Simulation summary

Compound, Symmetry, System, Functional, Remark, Result, observed
SrAlSnH, #156, "(11-20) face, 8.9-Å-thick slab", DFT-LDA, doubtful: it includes the strain energy of another functional's geometry, surface energy 0.92 J/m2, -
LaTeF, #129, "(100) face, 6.4-Å-thick slab", HSE06 hybrid DFT, -, EA 2.91 eV, -
PtNiGeSi, #31, -, DFT (PBEsol), -, density 10.45 g/cm³; average nearest-neighbor distance ⟨dNN⟩ 2.399 Å; a-axis length 3.499 Å; b 5.510 Å; c 5.847 Å; average distance between Pt and its 9 nearest neighbours 2.578 Å, -
In3P2As, #8, -, PET-OMat-S (machine-learned potential), -, bulk modulus 53 GPa, -
zinc-blende GaP, F-43m, "(110) surface, 13.5 Å film", HSE06@PBE, -, EA 4.14 eV, "electron affinity 3.74 eV ((110) face, photoemission ionisation energy less the band gap)"
GeSnO4, #5, -, SevenNet-l3i5 (machine-learned potential), -, volume 21.0 Å^3/atom, -
Mn2O3, #206, "neutral Mn monovacancy (V_Mn) (site 1 of 2), calculated in a cell of 40 atoms", BLYP, -, total spin moment ms of the cell 57 Bohr magnetons; largest atomic spin magnetic moment 3.673 Bohr magnetons, -
orthorhombic PdS2, -, "Br on the S site (Br_S), on 1 of 16 sublattice sites", DFT-LDA, doubtful: it includes the strain energy of another functional's geometry, substitution energy E_sub 0.71 eV, -